First-principles data

We ran r²SCAN+rVV10 on monoclinic ordered PdSnSe0.5S2.5 (Cm) and found that its calculated density is 4.790 g/cm3, its mean nearest-neighbour distance is 2.384 angstrom, its length of lattice vector a is 14.80 angstrom, its cell parameter along the b axis is 3.619 angstrom, its c-axis length is 9.395 angstrom and its lattice parameter β (conventional cell) is 108.2 deg.
We ran mBEEF on rhombohedral Ta3Mo4 (R-3m) (remark: doubtful: it includes the strain energy of another functional's geometry) and found that its ΔH_f is -0.19 eV/atom.
When tetragonal CsInSe2 (I-4m2) is calculated with SG4, the reciprocal of the direction-averaged inverse hole effective mass is 0.996 m₀, the G_VRH is 15.73 GPa, the E_Hill is 39.76 GPa, the elastic modulus C11 is 61.86 GPa and the elastic modulus C12 is 7.44 GPa.
When trigonal Co2Pt (P-3m1) is calculated with SOGGA11, the density of states N(E) averaged over approximately E_F ± 0.4 eV is 1.145 states/eV per atom, the electron spin polarization in an energy window around E_F is -61.79 % and the maximum local spin moment is 1.799 μ_B.
When tetragonal Rb2MnSnS4 (I-42m) is calculated with SevenNet-l3i5 (machine-learned potential), the ΔH_f is -0.82 eV/atom.
When rhombohedral HgSc4As4Se (R3m) (-1.5% uniaxial strain parallel to [11-20]) is calculated with DFT-PBEsol, the V/N is 27.7 A^3/atom.
Experimentally, Ga3P2Sb (alloy, F-43m) has a band gap of 1.7 eV (film, spectroscopic ellipsometry). When tetragonal Ga3P2Sb (I-4m2) (at 1.5 GPa) is calculated with DFT (LDA), the computed E_gap is 0.56 eV.
When rhombohedral CoPtF6 (R-3) (+1.6% (10-10) biaxial strain) is calculated with revM11, the net spin moment is 0.38 μB per atom.